DFT results

Task: estimate the DFT-LDA result for BN [Fmm2] (uniaxial [010] strain of -2%).
Answer: volume 8.6 Å³ per atom
Experiment gives unstrained BN (F-43m) a volume of 5.91 Å³/atom (diffraction).

Task: estimate the r2SCAN+D3(BJ) result for AlB<sub>7</sub>P<sub>8</sub> [P-6m2].
Answer: volume 17.0 Å³ per atom

Task: estimate the GGA-PBE result for HfTi<sub>3</sub>O<sub>8</sub> [C2/m] (uniaxial [001] strain of -1.6%).
Answer: volume 11.1 Å³ per atom

Task: estimate the SevenNet-l3i5 (machine-learned potential) result for ZrNbN<sub>2</sub> [P-6m2].
Answer: volume 11.5 Å³ per atom

Task: estimate the GGA-PBEsol result for SrYIr<sub>4</sub>C<sub>4</sub> [F222] (4 GPa).
Answer: volume 13.8 Å³ per atom

Q: What does GGA-PBEsol give for kyanite (Al<sub>2</sub>SiO<sub>5</sub>) (3 GPa)?
A: The volume is 9.1 Å³ per atom.
In the lab, Al2SiO5 (P-1) at ambient pressure shows a volume of 9.19 Å³/atom (diffraction).

Task: estimate the MACE-MPA-0 (machine-learned potential) result for ilmenite-type MnSnO3 [R-3].
Answer: volume 12.6 Å³ per atom
When it is measured, the volume is 12.02 Å³/atom (diffraction).

Task: estimate the PET-OMat-S (machine-learned potential) result for GeAs<sub>2</sub>S<sub>2</sub>Te<sub>2</sub> [Cm] (4 GPa).
Answer: volume 23.8 Å³ per atom

Q: What does GGA-PBEsol give for BaCaZr2O6 [Imm2]?
A: The volume is 13.8 Å³ per atom.

Q: What does SevenNet-l3i5 (machine-learned potential) give for Tl3RuF6 [No. 225]?
A: The volume is 20.3 Å³ per atom.

Task: estimate the PET-OMat-S (machine-learned potential) result for GeSn<sub>2</sub> [P-3m1].
Answer: volume 32.3 Å³ per atom

Q: What does DFT-LDA give for SnGeC<sub>14</sub> [P-4m2] (-0.5% isotropic strain within the (001) plane)?
A: The volume is 7.2 Å³ per atom.

Task: estimate the PW91 result for Cs<sub>2</sub>GeI<sub>6</sub> [Fm-3m].
Answer: volume 44.0 Å³ per atom

Q: What does PET-OMAD-S+D3(BJ) (machine-learned potential) give for YSc<sub>2</sub>N<sub>3</sub> [C2/m] (C2/m ordered phase, 50% dissimilar pairs)?
A: The volume is 11.9 Å³ per atom.

Task: estimate the GGA-PBEsol result for cubic double perovskite Sr<sub>2</sub>CrReO<sub>6</sub> (remark: doubtful).
Answer: volume 11.7 Å³ per atom

Q: What does PET-MAD-S 1.6 (machine-learned potential) give for B2 RuAl [Pm-3m] (-0.5% biaxial strain in the (111) plane)?
A: The volume is 13.1 Å³ per atom.
Experiment gives unstrained RuAl (Pm-3m) a volume of 13.39 Å³/atom (diffraction).

Task: estimate the GGA-PBEsol result for Mg<sub>5</sub>Zn<sub>2</sub>O<sub>7</sub> [C2/m] (uniaxial [010] strain of +4.5%).
Answer: volume 9.7 Å³ per atom

Q: What does r²SCAN give for HfGeN2 [P4/mmm]?
A: The volume is 11.7 Å³ per atom.

Task: estimate the SevenNet-l3i5 (machine-learned potential) result for HoPtBi [P4<sub>2</sub>/mmc].
Answer: volume 26.4 Å³ per atom

Task: estimate the PET-OMat-S (machine-learned potential) result for YHf<sub>2</sub>Ta [Pmm2].
Answer: volume 23.0 Å³ per atom

Task: estimate the PET-OMAD-S (machine-learned potential) result for ZrMoO<sub>5</sub> [Pmn2<sub>1</sub>].
Answer: volume 14.3 Å³ per atom

Q: What does GGA-PBE give for beta-FeB [Pnma] (-2.25% biaxial strain in the (001) plane)?
A: The volume is 7.8 Å³ per atom.
Measurements on unstrained FeB (Pnma) find a volume of 8.23 Å³/atom (300 K, diffraction).

Q: What does GGA-PBEsol give for Ti<sub>2</sub>CO [R-3m]?
A: The volume is 9.8 Å³ per atom.

Task: estimate the MACE-MPA-0 (machine-learned potential) result for Sc<sub>2</sub>BN<sub>3</sub> [P-3m1].
Answer: volume 9.7 Å³ per atom

Task: estimate the MACE-MPA-0 (machine-learned potential) result for Ag<sub>2</sub>PdSn [Pm] (uniaxial [001] strain of -2%).
Answer: volume 18.2 Å³ per atom

Q: What does r²SCAN give for HfWN<sub>2</sub> [P-3m1]?
A: The volume is 10.9 Å³ per atom.

Q: What does GGA-PBE give for YFeNi<sub>4</sub>O<sub>8</sub> [F-43m]?
A: The volume is 10.9 Å³ per atom.

Task: estimate the GFN1-xTB (tight binding) result for BAs [P-6m2].
Answer: volume 17.4 Å³ per atom
In experiments on BAs (F-43m), the volume is 13.63 Å³/atom (diffraction).

Task: estimate the GGA-PBE result for ordered Ba0.5Sr0.5HfO3 [#225].
Answer: volume 14.4 Å³ per atom

Q: What does r2SCAN+D4 give for In2PAs [I-42d] (+0.5% uniaxial strain along [001])?
A: The volume is 26.8 Å³ per atom.

Task: estimate the optB88-vdW result for BP [P-6m2].
Answer: volume 16.3 Å³ per atom
When BP (F-43m) is measured, the volume is 11.77 Å³/atom (diffraction).

Q: What does TPSS give for B2 PtAl?
A: The volume is 14.6 Å³ per atom.